First-principles data

A Ge dopant on a Sn site in B2F2O3Sn in P31m, #157 (substituted fraction x = 1/8) was studied in vdW-DF, where its calculated largest eigenvalue gap in the neighborhood of the Fermi level equals 4.778 eV and its calculated occupied-unoccupied gap equals 4.778 eV. Experiment gives undoped B2F2O3Sn (P31m) a band gap of 5.1 eV (powder, UV-vis reflectance).

Within LAK, a neutral Zn vacancy (next to 3 Se and 1 Te) in ordered Cd0.6Zn0.4Se0.8Te0.2 in R3m, #160 (40-atom supercell, referenced to the pure elements) (remark: doubtful: it includes the strain energy of another functional's geometry) is found to have a ΔEf of 2.64 eV.

A neutral Pt vacancy (site 1 of 2) in PtTa in Pmma, #51 (24-site supercell) was studied in DFT-PBEsol, where its near-Fermi-level density of states (DOS, window half-width ≈ 0.4 eV) equals 0.596 states/eV per atom.

AgPS in Pnma, #62 was studied in DFT-PBEsol, where its near-Fermi-level density of states (DOS, window half-width ≈ 0.4 eV) equals 0.072 states/eV per atom, its Voigt–Reuss–Hill shear modulus equals 21.00 GPa, its VRH Young's modulus equals 57.00 GPa, its polycrystalline Poisson's ratio ν (Hill average) equals 0.357, its speed of sound (longitudinal, polycrystalline) equals 4.480 km s⁻¹ and its polycrystalline transverse sound velocity equals 2.111 km s⁻¹.

A F dopant on an O site (site 3 of 3) in O3W in P2_12_12_1, #19 (substituted fraction x = 1/24) was studied in MS0 (remark: doubtful: it includes the strain energy of another functional's geometry), where its substitution energy E_sub equals -0.94 eV.

A Zn dopant on an Ag site in AgPd3Ti2 in P4mm, #99 (substituted fraction x = 1/4) was studied in DFT-r2SCAN, where its unit cell dimension a equals 3.304 Å, its unit-cell edge length c equals 8.528 Å, its ⟨d⟩ from the doped site to its 10 NNs equals 2.745 Å and its relative change in mean atomic volume equals -0.871 %.

Within DFT-HSE06, a BeCd2O3(110) slab in Cmc2_1, #36 (5.0-Å-thick slab) is found to have a valence band maximum below the vacuum level of 6.10 eV.

BaNiAuP in P4/nmm was studied in PET-OMat-S (machine-learned potential), where its mean atomic volume equals 22.2 Å³/atom.

a C5Ta3V2(110) slab in I4/mmm, #139 (8.7-Å-thick slab) was studied in PET-OMAD-S (machine-learned potential), where its surface energy per unit area equals 1.48 J m-2.

Within DFT-r2SCAN, a Mn dopant on a Ru site in Ru12W in Im-3, #204 (substituted fraction x = 1/24) is found to have a substitution energy E_sub of -0.32 eV.

a Ca2GaPd2(100) slab in C2/c, #15 (19.1-Å-thick slab) was studied in DFT-HSE06, where its near-Fermi-level density of states (DOS, window half-width ≈ 0.2 eV) equals 0.345 states/eV per atom.

Within DFT-PBEsol, Gd2O5Zr in Cmcm, #63 is found to have a polycrystalline transverse sound velocity of 2.596 km s⁻¹ and a Debye temperature ΘD from the average sound velocity of 346.5 K.

Within DFT-r2SCAN, the (100) surface of Sr2ZrTiO6 in I4/m (11.2 Å film) is found to have a valence band maximum below the vacuum level of 6.36 eV.

MnSc2Si2Ti in P-4m2, #115 was studied in DFT-PBEsol, where its second-order elastic constant C44 equals 72.01 GPa and its max. atomic spin moment ms equals 1.405 μB.

Within DFT-HSE06, a Se dopant on a F site in FLaS in P-6m2, #187 (substituted fraction x = 1/18) (remark: doubtful: it includes the strain energy of another functional's geometry) is found to have a substitution energy E_sub of 7.51 eV.

Ag2MnS4Si in I-42m, #121 was studied in SevenNet-0 (machine-learned potential), where its mean atomic volume equals 21.7 Å³/atom.

An As dopant on a C site in C2O2Rb in P-1, #2 (substituted fraction x = 1/12) was studied in SCAN (remark: doubtful: it includes the strain energy of another functional's geometry), where its substitution energy E_sub equals 1.94 eV.

Within DFT-PBEsol, a neutral C interstitial in AlAu in P4/nmm, #129 (32-atom cell, Al-rich growth conditions) is found to have a ΔEf of 2.82 eV.

The (110) surface of KIn2ClBr2 in I4/mmm (9.6 Å film) was studied in DFT-PBEsol, where its surface energy per unit area equals 0.10 J m-2.

Within PBEsol+DMFT, Mn4AlC2As in P-6m2 is found to have a largest screened d-shell local moment in the paramagnetic phase of 1.573 μB and an instantaneous d-shell moment (maximum over sites) of 2.409 μB.

An Ag dopant on a Si site (site 1 of 3) in Fe11Si5 in Pm-3m, #221 (substituted fraction x = 1/10) was studied in PBEsol+DMFT, where its largest screened d-shell local moment in the paramagnetic phase equals 2.303 μB and its instantaneous d-shell moment (maximum over sites) equals 2.580 μB.

LaCoRhPt3 in Imma was studied in r²SCAN+rVV10 (remark: not the ground state), where its net magnetic moment μ equals 0.46 Bohr magnetons per atom.

A Si dopant on a P site in In3NP2 in Imm2, #44 (substituted fraction x = 1/10) was studied in r²SCAN+SOC, where its calculated occupied-unoccupied gap equals 0.000 eV.

A Cd dopant on an In site in Fe2Hf3In3 in P31m, #157 (substituted fraction x = 1/9) was studied in TASK, where its near-Fermi-level density of states (DOS, window half-width ≈ 0.4 eV) equals 0.671 states/eV per atom.

Ta4SeS11 in Pm was studied in r²SCAN+D3(BJ), where its 50th-percentile optical transition energy equals 3.286 eV.

Within PET-OMat-S (machine-learned potential), a neutral Nb-on-Ru antisite in TiNbWRu in Pmmm (32-atom cell, from the pure elements) is found to have a ΔEf of 1.26 eV.

Within PET-OMAD-S (machine-learned potential), a La dopant on a Sr site in ordered Ba0.5Sr0.5Al2 in F-43m, #216 (substituted fraction x = 1/4) is found to have a substitution energy E_sub of -0.50 eV.

a Bi3SbTe2(010) slab in C2/c, #15 (7.0-Å-thick slab) was studied in DFT-HSE06, where its near-Fermi-level density of states (DOS, window half-width ≈ 0.2 eV) equals 0.415 states/eV per atom.

Within MS0, NbNiRh in Amm2, #38 (remark: doubtful: it includes the strain energy of another functional's geometry) is found to have an E_f of -0.37 eV atom⁻¹.

Within rev-vdW-DF2, GaTiZn in P-6m2, #187 (remark: doubtful: it includes the strain energy of another functional's geometry) is found to have an E_f of -0.33 eV atom⁻¹.

Cs2FeH6Mg in P-3m1, #164 was studied in DFT-PBEsol, where its electron band mass equals 1.02 m₀.

a CO2Ti6(001) slab in Pnnm, #58 (8.9-Å-thick slab) was studied in DFT-HSE06, where its near-Fermi-level density of states (DOS, window half-width ≈ 0.2 eV) equals 0.543 states/eV per atom.